DFT results

Calculations on cubic NiGeAs in F$\bar{4}$3m, cubic with PBE yield a minimum optical phonon frequency ω$_{min}$ at the Γ point (imaginary modes negative) of 136.8 cm⁻¹.

With PBE, we obtain for Hf3Zr2O4N in R3m (remark: doubtful: it includes the strain energy of another functional's geometry) a ΔE$_{f}$ of -2.1 eV per atom.

Calculations on tetragonal Bi$_{2}$O$_{2}$Se (bismuth oxyselenide) in I4/mmm, tetragonal with PBE yield an atomic volume of 19 Å^3/atom. Experimentally, Bi2O2Se (I4/mmm) has a volume of 18.49 Å³/atom (diffraction).

Calculations on a 2D sheet of Hg$_{3}$AsSe$_{4}$I with RPBE (remark: doubtful) yield a CBM depth below vacuum of 3.7 eV.

Calculations on rhombohedral Cu$_{4}$SnAs$_{10}$ (copper tin arsenide) in R3m, rhombohedral with MACE-MPA-0 (machine-learned potential) yield an atomic volume of 23 Å^3/atom.

Calculations on Ni4MgSi in P-6m2 with PBE yield a calculated density of 6.781 g/cm3, a mean distance to the closest neighbouring atom of 2.361 angstrom, a lattice parameter a of 4.035 angstrom, a unit-cell parameter c of 4.987 angstrom and a mean Mg-site bond distance (CN = 11) of 2.539 angstrom.

With PBEsol, we obtain for a 2D sheet of ZrSSe (remark: doubtful) a CBM depth below vacuum of 5.2 eV.

With PET-OMat-S (machine-learned potential), we obtain for trigonal MoSi$_{2}$C$_{3}$ in P3m1, trigonal ((0001)-plane biaxial strain: +1%) a strain energy of 3.055 meV per atom and an average of the two in-plane principal stresses (tension taken as positive) of 4.036 GPa.

With PET-MAD-S 1.6 (machine-learned potential), we obtain for trigonal GeSi$_{7}$C$_{8}$ in P3m1, trigonal a ΔE$_{f}$ of -0.2 eV per atom.

Calculations on BaCoSO in Cmcm (-2% biaxial strain in the (100) plane) with PBEsol+U yield a maximum local spin moment of 2.615 μB. Measurements on unstrained BaCoSO (orthorhombic, BaZnSO type, Cmcm) find an ordered moment of 3.017 μB (single crystal, for Co, 100 K, neutron Laue diffraction refinement).

With PBE, we obtain for monoclinic Ga$_{2}$Al$_{2}$PAs$_{3}$ in Cm, monoclinic a hole effective mass m$_{h}$* harmonically averaged over directions of 0.187 m_e.

Calculations on Ga2Al3P5 in Imm2 with GFN1-xTB (tight binding) yield an atomic volume of 22 Å^3/atom.

Calculations on LiNbO3-type lithium metatantalate with PBEsol yield an elastic constant C$_{44}$ of 92.37 GPa, a ν$_{H}$ of 0.219, a longitudinal wave velocity of the polycrystalline aggregate of 5.748 km s⁻¹, a v$_{t}$ (polycrystal) of 3.449 km s⁻¹ and a Θ$_{D}$ (elastic) of 518.7 K. Measurements on LiTaO3 (R3c) find a C44 of 94 GPa (single crystal, 298 K), a Poisson's ratio of 0.207 (trigonal, 298 K, Hill average of measured adiabatic single-crystal elastic constants), a longitudinal speed of sound of 6.16 km/s, a transverse speed of sound of 3.6 km/s and a Debye temperature of 452 K (diffraction, tantalum-rich crystal, X-ray Debye-Waller factor).

With r²SCAN, we obtain for cubic CuIn$_{2}$O$_{4}$ (copper indium oxide) in Fd$\bar{3}$m, cubic an atomic volume of 13 Å^3/atom. In experiments on CuIn2O4 (I4/mmm), the volume is 13.51 Å³/atom (diffraction).

With HSE06@PBE, we obtain for trigonal Mg$_{4}$GeHfO$_{8}$ in P3m1, trigonal a calculated min. direct gap of 5.071 eV.

With LDA, we obtain for orthorhombic CdCl$_{2}$ (cadmium dichloride) in Pnnm, orthorhombic a Θ$_{D}$ (elastic) of 200.6 K.

With r²SCAN, we obtain for a 2D sheet of ScSnSbS$_{4}$ (remark: doubtful: differences from other cells or methods may come from unequal k-meshes, smearings or other settings) a CBM effective mass of 0.90 m_e.

With LDA, we obtain for α-tungstia in P4/nmm, tetragonal ((001)-plane biaxial strain: -0.8%) a strain component in the direction normal to (001) of 0.655 %.

Calculations on monoclinic AgNiHf$_{2}$F$_{11}$ (silver nickel hafnium fluoride) in C2/m, monoclinic with r²SCAN yield a magnetization M of 0.1 μB per atom.

With PBEsol, we obtain for monoclinic HfSiO$_{4}$ (hafnium(IV) silicate) in C2, monoclinic a mean Hf-site bond distance (CN = 4) of 1.926 angstrom.

With revPBE, we obtain for hexagonal TiMoN$_{2}$ (titanium molybdenum nitride) in P6$_{3}$/mmc, hexagonal (+2% (0001) biaxial strain, out-of-plane dimension fixed) a DOS within ~0.2 eV of E$_{F}$ of 0.626 states/eV per atom.

With PBE, we obtain for a two-dimensional (2D) nanosheet of MgSiTe₃ (remark: doubtful) a workfunction of 5.5 eV.

With vdW-DF-C09, we obtain for orthorhombic NiCdO$_{4}$ (nickel cadmium oxide) in Amm2, orthorhombic (5 GPa) an atomic volume of 10 Å^3/atom.

Calculations on rhombohedral CsMnCl$_{3}$ (caesium manganese chloride) in R$\bar{3}$m, rhombohedral (-1.5% axial strain in the [1$\bar{1}$00] direction) with PBEsol (remark: not the ground state) yield a maximum local spin moment of 4.420 μB, a strain energy of 0.700 meV per atom and a uniaxial normal stress (compression negative) of -0.481 GPa.

With HSE06@PBE, we obtain for orthorhombic InGa$_{2}$AlP$_{4}$ (indium gallium aluminum phosphide) in Amm2, orthorhombic ((100)-plane biaxial strain: -2%) a calculated min. direct gap of 1.905 eV.

With PBEsol, we obtain for monoclinic Ga$_{4}$Al$_{4}$P$_{3}$As$_{5}$ in Pm, monoclinic a lattice parameter a of 6.825 angstrom, a unit cell dimension b of 3.938 angstrom, a unit-cell parameter c of 12.96 angstrom, a calculated density of 4.072 g/cm3, a mean distance to the closest neighbouring atom of 2.397 angstrom and a ∠(a, c) of the conventional cell of 90.00 °.

Calculations on orthorhombic InAlAsP in Pmm2, orthorhombic with LDA yield an atomic volume of 23 Å^3/atom.

With PBEsol, we obtain for rhombohedral HfNi₂Sb₂Sr in R3m (under uniaxial strain of +2% in the [11̄00] direction) an atomic volume of 22 Å^3/atom.

With SevenNet-l3i5 (machine-learned potential), we obtain for rhombohedral Cs$_{2}$SeBr$_{3}$I$_{3}$ in R3m, rhombohedral a bulk modulus K of 7 GPa.

With PBEsol, we obtain for orthorhombic Mn$_{2}$FePtZn$_{4}$ intermetallic in Pmmm, orthorhombic (-1% axial strain in the [100] direction) a DOS within ~0.2 eV of E$_{F}$ of 0.629 states/eV per atom, a spin polarization around the Fermi energy of -48.62 %, a maximum local spin moment of 3.148 μB, a strain energy of 0.523 meV per atom and a uniaxial normal stress (compression negative) of -1.561 GPa.

With HSE06@PBE, we obtain for a 2D sheet of Sn$_{3}$PbO$_{4}$ (tin lead oxide) (in-plane uniaxial ε = -0.8%, ⊥ shortest lattice translation) a calculated min. direct gap of 3.800 eV.

Calculations on monoclinic TiTa$_{2}$NbN$_{4}$ (titanium tantalum niobium nitride) in P2/m, monoclinic (6 GPa) with PBE yield a DOS within ~0.2 eV of E$_{F}$ of 0.431 states/eV per atom.